DFT results

According to r2SCAN+rVV10, ordered CsBr$_{0.5}$Cl$_{0.5}$ (P4/mmm) has a theoretical smallest direct gap of 5.370 eV.
According to HSE06@PBE, ordered Ga$_{0.25}$Al$_{0.75}$N (Cm) has a theoretical band gap of 4.85 eV. When Ga0.25Al0.75N (alloy, wurtzite, P63mc) is measured, the band gap is 5.25 eV (film, 300 K, deep-UV photoluminescence).
At the WC level, YScInN$_3$ (I4mm) (+1% biaxial strain in the (100) plane) (remark: doubtful) shows a mean electron effective mass of 0.28 electron masses.
At the r2SCAN level, Pt$_2$Pd$_3$Ge$_2$Sn$_3$ (P3m1) shows a density of states within about 0.2 eV of the Fermi level of 0.448 states/eV per atom.
At the HSEsol level, In$_4$BAs$_2$Sb$_3$ (R3m) shows a theoretical band gap of 0.00 eV.
At the PBEsol level, RuNiCuAl (P4mm) (+2% uniaxial strain along [001]) (remark: doubtful) shows a mean transverse strain of -0.788 %.
At the MACE-MPA-0 (machine-learned potential) level, strontium zirconate (P4/mbm) shows a volume of 14.4 Å³ per atom. Measurements on SrZrO3 (Pnma) find a volume of 13.79 Å³/atom (diffraction).
At the PBE level, wurtzite indium antimonide (remark: doubtful) shows a shear modulus (Hill average) of 17.92 GPa, a Young's modulus (Hill average) of 46.20 GPa, an elastic constant C11 of 61.67 GPa, an elastic constant C12 of 28.50 GPa, an elastic constant C13 of 18.07 GPa and an elastic constant C33 of 75.82 GPa. Measurements on InSb (F-43m) find a shear modulus of 22.1 GPa (isotropic average of measured elastic constants). Measurements on InSb (zincblende, F-43m) find a Young's modulus of 61.9 GPa (isotropic polycrystal average).
At the PBE level, CaSrHf$_2$O$_6$ (P4/mmm) (remark: doubtful) shows a hole mass (harmonic mean over directions) of 1.209 m_e.
At the r2SCAN level, Al3B5N8 (P3m1) shows a density of states within about 0.4 eV of the Fermi level of 0.166 states/eV per atom.
According to PBE+D3(BJ), Sr$_2$MgPb$_2$O$_7$ (P$\bar{4}$2$_1$m) has a theoretical band gap of 1.56 eV.
At the RPBE+U level, zinc oxide (P4$_2$/mmc) shows a volume of 12.3 Å³ per atom. Measurements on ZnO (P63mc) find a volume of 11.90 Å³/atom (293 K, diffraction).